Calculated properties

Q: What does derived from a Pourbaix diagram (r2SCAN, with tabulated energies of ions and oxides) give for orthorhombic CoSe<sub>2</sub> (Pnnm, #58)?
A: The maximum Pourbaix decomposition energy per Co atom at pH 0 from −0.2 to 0.2 V is 0.67 eV.